DFT results

PBEsol gives AlNi$_{2}$W (#225) (remark: without LO-TO splitting) a highest zone-center phonon of 310 cm-1.
PBE+D3(BJ) predicts that tetradymite-type Sb$_{2}$SeTe$_{2}$ (ε_[0001] = +1.2%, uniaxial) (remark: without LO-TO splitting) has a highest zone-center phonon of 181 cm-1. Experimentally, unstrained Sb2SeTe2 (rhombohedral tetradymite-type, R-3m) has a highest zone-centre phonon of 168 cm⁻¹ (300 K, polarised micro-Raman).
AIREBO (force field) gives a sheet of carbon (-1.2% equibiaxial in-plane strain) (remark: without LO-TO splitting) a highest zone-center phonon of 1875 cm-1.
PET-OMat-S (machine-learned potential) predicts that tetragonal perovskite PTO (ε_[001] = -1.6%, uniaxial) (remark: without LO-TO splitting) has a highest zone-center phonon of 747 cm-1. When unstrained PbTiO3 (tetragonal perovskite, P4mm) is measured, the highest zone-centre phonon is 626.8 cm⁻¹ (ceramic, 300 K, unpolarised Raman).
PBEsol predicts that Cd$_{2}$CaSb$_{2}$ (#164) (remark: without LO-TO splitting) has a highest zone-center phonon of 165 cm-1.
PBE gives ordered Hg$_{0.5}$Cd$_{0.5}$S$_{0.5}$Te$_{0.5}$ (#115) (remark: without LO-TO splitting) a highest zone-center phonon of 231 cm-1.
PET-OMAD-S (machine-learned potential) gives MoPt2-type Ni$_{2}$V (ε_[100] = -1%, uniaxial) (remark: without LO-TO splitting) a highest zone-center phonon of 283 cm-1.
PET-OMAD-S+D3(BJ) (machine-learned potential) predicts that silica (#227) ((111) in-plane biaxial strain of +1%, no out-of-plane cell relaxation) (remark: without LO-TO splitting) has a highest zone-center phonon of 1155 cm-1. When unstrained SiO2 (rutile (stishovite), P42/mnm) is measured, the highest zone-centre phonon is 967 cm⁻¹ (Raman scattering).
GFN1-xTB (tight binding) gives ordered In$_{0.5}$Ga$_{0.5}$P$_{0.5}$As$_{0.5}$ (#156) (at a pressure of 2 GPa) (remark: without LO-TO splitting) a highest zone-center phonon of 334 cm-1.
PBEsol gives ordered Sc$_{0.75}$In$_{0.25}$N (#123) (ε_[100] = -1%, uniaxial) (remark: without LO-TO splitting) a highest zone-center phonon of 608 cm-1.
SevenNet-l3i5 (machine-learned potential) gives Cu3Te2Se (P-6m2) (remark: without LO-TO splitting) a highest zone-center phonon of 219 cm-1.
MACE-MPA-0 (machine-learned potential) predicts that AlGaNAs (#156) (lattice parameters set to GaAlNP values) (remark: without LO-TO splitting) has a highest zone-center phonon of 568 cm-1.
PBEsol predicts that MoW$_{2}$Si$_{6}$ (#21) (remark: without LO-TO splitting) has a highest zone-center phonon of 423 cm-1.
r2SCAN predicts that HfZrO4 (P-4m2) (+1.5% biaxial strain in the (001) plane) (remark: without LO-TO splitting) has a highest zone-center phonon of 652 cm-1.
PET-OMat-S (machine-learned potential) predicts that TiTa$_{3}$Si$_{4}$ (#221) (remark: without LO-TO splitting) has a highest zone-center phonon of 373 cm-1.
PBEsol predicts that a sheet of sodium hexachloroniobate (-1.5% equibiaxial in-plane strain) (remark: without LO-TO splitting) has a highest zone-center phonon of 408 cm-1.